Calculated properties

With hybrid DFT (HSE06), we obtain for HfYNO2 [#24] (at 5 GPa) a lattice constant a of 5.591 Å, a lattice constant b of 5.688 Å, a lattice constant c of 7.921 Å, a density of 8.264 g/cm³, a mean distance to the nearest neighbour of 2.110 Å and a shortest distance from Y to its first shell of neighbours of 2.241 Å.

With DFT (r2SCAN), we obtain for AlCuRu [#74] a lattice constant a of 4.645 Å, a lattice constant b of 5.017 Å, a lattice constant c of 6.647 Å, a density of 8.217 g/cm³, a mean distance to the nearest neighbour of 2.481 Å and a shortest distance from Ru to its first shell of neighbours of 2.738 Å.

Calculations on InAuNi4 [#12] (at 2.5 GPa) with DFT (r2SCAN) yield a lattice constant a of 8.554 Å, a lattice constant b of 3.498 Å, a lattice constant c of 5.461 Å, a density of 11.71 g/cm³, a mean distance to the nearest neighbour of 2.543 Å and a shortest distance from Au to its first shell of neighbours of 2.616 Å.

Calculations on Ti2WTa3C6 [#164] (+0.5% uniaxial strain along [11-20]) with DFT (r2SCAN) yield a lattice constant a of 3.118 Å, a lattice constant c of 15.21 Å, a density of 11.56 g/cm³, a mean distance to the nearest neighbour of 2.192 Å, a shortest distance from Ti to its first shell of neighbours of 2.187 Å and a longest distance from Ti to its first shell of neighbours of 2.205 Å.

Experiment gives Ba2Nb5O9 (P4/mmm) a = 4.172, c = 12.24 Å (X-ray diffraction). Calculations on Ba2Nb5O9 [P4/mmm] with DFT (r2SCAN) yield a lattice constant a of 4.179 Å, a lattice constant c of 12.24 Å, a density of 6.857 g/cm³, a mean distance to the nearest neighbour of 2.163 Å, a shortest distance from O to its first shell of neighbours of 1.966 Å and a longest distance from O to its first shell of neighbours of 2.162 Å.

Experimentally, InPd3 (I4/mmm) has a = 4.1, c = 7.476 Å. With DFT (r2SCAN), we obtain for TiAl3-type InPd3 a lattice constant a of 4.126 Å, a lattice constant c of 7.548 Å, a density of 11.22 g/cm³, a mean distance to the nearest neighbour of 2.796 Å, a shortest distance from Pd to its first shell of neighbours of 2.796 Å and a longest distance from Pd to its first shell of neighbours of 2.918 Å.

Calculations on TiHf2S2Se4 [#156] with r²SCAN+D3(BJ) yield a lattice constant a of 3.646 Å, a lattice constant c of 18.13 Å, a density of 6.246 g/cm³ and a mean distance to the nearest neighbour of 2.586 Å.

Calculations on C14H14N4O4 [#2] (at 1 GPa) with r²SCAN+D3(BJ) yield a lattice constant a of 4.580 Å, a lattice constant b of 8.384 Å, a lattice constant c of 8.668 Å, a density of 1.621 g/cm³, a mean distance to the nearest neighbour of 1.135 Å and a longest distance from O to its first shell of neighbours of 1.222 Å.

Calculations on Ga2Co3 [#123] with DFT (r2SCAN) (remark: doubtful) yield a lattice constant a of 2.858 Å, a lattice constant c of 14.18 Å, a density of 9.069 g/cm³ and a mean distance to the nearest neighbour of 2.455 Å.

In the lab, C30H15IN9 (P1) shows a = 7.074, b = 7.817, c = 13.842 Å (single crystal, 293 K, single-crystal X-ray diffraction, on the paper's own axes). Calculations on C30H15IN9 [P1] (at 1 GPa) with rVV10 yield a lattice constant a of 6.790 Å, a lattice constant b of 7.330 Å, a lattice constant c of 13.49 Å, a density of 1.715 g/cm³, a mean distance to the nearest neighbour of 1.188 Å and a shortest distance from I to its first shell of neighbours of 2.107 Å.

Calculations on HfMgN2 [#141] with DFT (r2SCAN) yield a lattice constant a of 4.406 Å, a lattice constant c of 9.118 Å, a density of 8.662 g/cm³ and a mean distance to the nearest neighbour of 2.190 Å.

With DFT (r2SCAN), we obtain for W3VO8 [#71] (-1.2% uniaxial strain along [001]) a lattice constant a of 5.688 Å, a lattice constant b of 6.809 Å, a lattice constant c of 6.774 Å, a density of 9.247 g/cm³, a mean distance to the nearest neighbour of 1.952 Å and a shortest distance from W to its first shell of neighbours of 1.961 Å.

As measured, Ga4Mn (Im-3m) has a = 5.596 Å (cubic PtHg4 type, 300 K, powder X-ray diffraction). With DFT-PBEsol, we obtain for Ga4Mn [#229] a lattice constant a of 5.536 Å, a density of 6.535 g/cm³ and a mean distance to the nearest neighbour of 2.397 Å.

With DFT (r2SCAN), we obtain for Au6Sn2Bi3Sb [Amm2] (+0.8% uniaxial strain along [001]) a lattice constant a of 5.783 Å, a lattice constant b of 5.778 Å, a lattice constant c of 17.63 Å, a density of 12.22 g/cm³, a mean distance to the nearest neighbour of 2.863 Å and a shortest distance from Bi to its first shell of neighbours of 2.865 Å.

Calculations on Re2W2S7Te [#6] with r²SCAN+D3(BJ) yield a lattice constant a of 5.511 Å, a lattice constant b of 3.201 Å, a lattice constant c of 12.68 Å, a density of 8.109 g/cm³, a mean distance to the nearest neighbour of 2.415 Å and a β of the conventional cell of 90.20 °.

Experimentally, C18H10S2 (P21/c) has b = 5.904 Å (single crystal, 120 K, single-crystal X-ray diffraction, on the paper's own axes). Calculations on C18H10S2 [#14] with r²SCAN+D3(BJ) yield a lattice constant a of 9.297 Å, a lattice constant b of 5.861 Å, a lattice constant c of 13.17 Å, a density of 1.566 g/cm³, a mean distance to the nearest neighbour of 1.209 Å and a β of the conventional cell of 120.9 °.

With DFT-PBEsol, we obtain for GaCo6MgC2 [#225] (-1.5% uniaxial strain along [111]) a lattice constant a of 7.398 Å, a density of 7.740 g/cm³, a mean distance to the nearest neighbour of 1.999 Å, a shortest distance from Co to its first shell of neighbours of 1.849 Å, a longest distance from Co to its first shell of neighbours of 1.850 Å and a mean transverse strain of 0.492 %.

With hybrid DFT (HSE06), we obtain for ordered Mg0.8Zn0.2S [#160] (+0.75% uniaxial strain along [11-20]) a lattice constant a of 3.961 Å, a lattice constant c of 48.58 Å, a density of 2.424 g/cm³, a mean distance to the nearest neighbour of 2.416 Å, a shortest distance from S to its first shell of neighbours of 2.349 Å and a longest distance from S to its first shell of neighbours of 2.452 Å.

Calculations on MoNbTe4 [#164] with r²SCAN+rVV10 yield a lattice constant a of 3.617 Å, a lattice constant c of 28.13 Å, a density of 7.286 g/cm³, a mean distance to the nearest neighbour of 2.763 Å, a shortest distance from Te to its first shell of neighbours of 2.737 Å and a longest distance from Te to its first shell of neighbours of 2.790 Å.

With hybrid DFT (HSE06), we obtain for SnPb4Se5 [#166] a lattice constant a of 4.337 Å, a lattice constant c of 53.19 Å, a density of 7.718 g/cm³, a mean distance to the nearest neighbour of 3.061 Å, a shortest distance from Sn to its first shell of neighbours of 3.022 Å and a longest distance from Sn to its first shell of neighbours of 3.022 Å.

With DFT-PBEsol, we obtain for Sn2Mn2Ba [#139] a lattice constant a of 4.606 Å, a lattice constant c of 11.48 Å, a density of 6.606 g/cm³ and a mean distance to the nearest neighbour of 2.862 Å.

With DFT (r2SCAN), we obtain for Ni6Cu5Al [Immm] (-1% uniaxial strain along [010]) a lattice constant a of 3.605 Å, a lattice constant b of 6.797 Å, a lattice constant c of 10.78 Å, a density of 8.763 g/cm³, a mean distance to the nearest neighbour of 2.463 Å and a shortest distance from Ni to its first shell of neighbours of 2.455 Å.

Calculations on Nb2TaTi3GeSi2 [#38] with DFT (r2SCAN) yield a lattice constant a of 3.553 Å, a lattice constant b of 11.83 Å, a lattice constant c of 6.849 Å, a density of 7.375 g/cm³ and a mean distance to the nearest neighbour of 2.589 Å.

When InNi2La2 (P4/mbm) is measured, a = 7.645, c = 3.891 Å (tetragonal Mo2FeB2 type, single crystal, powder XRD). Calculations on InNi2La2 [#127] with DFT (r2SCAN) yield a lattice constant a of 7.627 Å, a lattice constant c of 3.868 Å, a density of 7.528 g/cm³, a mean distance to the nearest neighbour of 2.799 Å, a shortest distance from La to its first shell of neighbours of 2.937 Å and a longest distance from La to its first shell of neighbours of 3.003 Å.